First-principles data

Q: What does AM05 give for Mo2NiRh (Pmm2, no. 25) (constrained to the Mo2IrRh lattice)?
A: The density of states within about 0.2 eV of the Fermi level is 0.821 states/eV per atom and the mean Fermi velocity is 3.755 10⁵ m/s.

Task: estimate the r2SCAN result for Ba2Ag2AsSb (P-6m2, no. 187) (remark: doubtful: the gap is so narrow that the bands may be crossed or inverted).
Answer: calculated smallest direct gap 0.097 eV

Q: What does r2SCAN give for LaYCu2O4 (P-6m2, no. 187) (2/2 SL)?
A: The mean electron mass is 1.03 electron masses.

Q: What does MACE-MPA-0 (machine-learned potential) give for Sr3ZnCuO5 (Imm2, no. 44) (remark: doubtful: the cell and its end members may not have kept one structure)?
A: The energy of mixing from Sr3Cu2O5 and Sr3Zn2O5 in the Immm structure is -0.416 meV/atom.

Task: estimate the PBEsol+DMFT result for Co4N (Pm-3m, no. 221) (+1% [111] uniaxial strain).
Answer: largest lasting moment of a d shell in the paramagnet 1.719 μB and largest instantaneous moment of a d shell 1.915 μB

Q: What does PET-OMAD-S+D3(BJ) (machine-learned potential) give for CsMgAgS2 (Cmme) (-1.5% biaxial strain in the (010) plane) (remark: without LO-TO splitting)?
A: The top optical phonon is 411 cm⁻¹.

Task: estimate the PET-OMAD-S (machine-learned potential) result for B3 BeSe.
Answer: bulk modulus 76 GPa
Experiment gives BeSe (F-43m) a bulk modulus of 92 GPa (zincblende).

Task: estimate the PBEsol+D3(BJ) result for SrMg2P2O8 (R-3, no. 148).
Answer: energy of formation -2.83 eV per atom

Q: What does CHGNet 0.3.0 (machine-learned potential) give for CdSnS2 (C2/m) (+1.2% biaxial strain in the (001) plane)?
A: The volume is 23.0 Å³ per atom.

Q: What does HSE06 give for MgZr2Rh (P4mm)?
A: The volume is 19.5 Å³ per atom.

Q: What does r²SCAN+D3(BJ) give for ordered Zr0.5Ti0.5Te2 (P2/m, no. 10) (P = 1.5 GPa)?
A: The lowest optical phonon at the zone centre (negative if imaginary) is 80.44 cm⁻¹.

Q: What does PBEsol give for Hf3N4 (C2/m, no. 12) (ε_biax = -0.75% in the (001) plane)?
A: The volume is 12.8 Å³ per atom.
Experiment gives unstrained Hf3N4 (I-43d) a volume of 10.75 Å³/atom (diffraction).

Task: estimate the optB88-vdW result for Ba2BiSb2 (Immm).
Answer: density of states within about 0.2 eV of the Fermi level 0.464 states/eV per atom

Q: What does HSE06 give for Hg5S3SeTe (Imm2, no. 44)?
A: The calculated band gap is 0.00 eV.

Task: estimate the PBEsol result for LaRhP (P-6m2, no. 187).
Answer: density of states within about 0.2 eV of the Fermi level 0.669 states/eV per atom, mean Fermi velocity 4.100 10⁵ m/s, shear modulus (Hill average) 36.64 GPa, Young's modulus (Hill average) 100.2 GPa, elastic constant C11 201.6 GPa and elastic constant C12 139.3 GPa

Q: What does HISS give for CuSiO3 (Pmma, no. 51) (remark: not the ground state)?
A: The calculated band gap is 4.87 eV.
In the lab, CuSiO3 (dehydrated dioptase, R-3) shows a band gap of 3.52 eV (powder, 300 K, UV-VIS reflectance).

Q: What does LDA give for AlB2-type YSi2 (+3.6% [1-100] uniaxial strain)?
A: The lowest optical phonon at the zone centre (negative if imaginary) is 139.0 cm⁻¹.

Q: What does r2SCAN give for Al2InP3 (P6322, no. 182) (ε_biax = -1.2% in the (10-10) plane)?
A: The lattice constant c is 5.951 Å, the density is 4.114 g/cm³, the mean distance to the nearest neighbour is 2.558 Å, the shortest distance from Al to its first shell of neighbours is 2.517 Å, the longest distance from Al to its first shell of neighbours is 2.659 Å and the strain normal to the (10-10) plane is 1.124 %.

Task: estimate the PBEsol+DMFT result for Ti2ZnAl3 (P63/mmc).
Answer: largest lasting moment of a d shell in the paramagnet 0.268 μB, largest instantaneous moment of a d shell 1.680 μB and mass enhancement of the quasiparticles 1.255

Task: estimate the PBEsol result for Lu2AsPO8 (I-4m2, no. 119).
Answer: volume 12.1 Å³ per atom

Task: estimate the PET-MAD-S 1.6 (machine-learned potential) result for ordered Hg0.6Zn0.4Te (Imm2, no. 44).
Answer: bulk modulus 43 GPa

Q: What does r2SCAN give for Mg2CdO3 (P-3m1, no. 164) (ε_biax = -0.8% in the (10-10) plane) (remark: doubtful)?
A: The lattice thermal conductivity along the c axis at 300 K is 8.955 W/(m K).

Q: What does OFR2 give for Pt2Au3 (R-3m, no. 166) (ε_biax = +2% in the (0001) plane)?
A: The density of states within about 0.2 eV of the Fermi level is 0.478 states/eV per atom and the mean in-plane stress, positive in tension is 4.390 GPa.

Q: What does PBEsol give for NiAu2Zn (P4/mmm, no. 123)?
A: The elastic Debye temperature is 258.8 K.

Task: estimate the HSE06+D3 result for PSF3 (Pmn21, no. 31) (P = 0.5 GPa).
Answer: calculated smallest direct gap 6.162 eV

Task: estimate the r²SCAN+SOC result for AlPS2Se2 (P1, no. 1).
Answer: mean electron mass 0.77 electron masses

Task: estimate the PET-OMat-S (machine-learned potential) result for Ba2CaMgZn2Se6 (C2/m).
Answer: shear modulus (Hill average) 18.01 GPa, Young's modulus (Hill average) 45.36 GPa, highest zone-centre vibration of the computed cell 238.4 cm⁻¹, Poisson's ratio (Hill average) 0.259, longitudinal speed of sound in a polycrystal 3.403 km/s and transverse speed of sound in a polycrystal 1.940 km/s

Task: estimate the PBEsol result for K2Li4LaAcAs4 (C2/m, no. 12) (ε_biax = +1% in the (001) plane) (remark: doubtful).
Answer: mean electronic relative permittivity 9.359 and long-wavelength refractive index (mean over directions) 3.059

Task: estimate the MACE-MPA-0 (machine-learned potential) result for MoVRuC (P-3m1).
Answer: elastic constant C44 59.37 GPa, Poisson's ratio (Hill average) 0.335, longitudinal speed of sound in a polycrystal 5.811 km/s, transverse speed of sound in a polycrystal 2.897 km/s and elastic Debye temperature 420.1 K

Task: estimate the r2SCAN result for Rb2AgZrOF5 (I4mm, no. 107).
Answer: volume 18.0 Å³ per atom

Q: What does PBEsol give for rock-salt SnSe (Fm-3m, no. 225) (-1.5% [111] uniaxial strain) (remark: without LO-TO splitting)?
A: The top optical phonon is 50 cm⁻¹.

Task: estimate the r²SCAN+D4 result for CdMg2SSe2 (Imm2, no. 44).
Answer: volume 25.6 Å³ per atom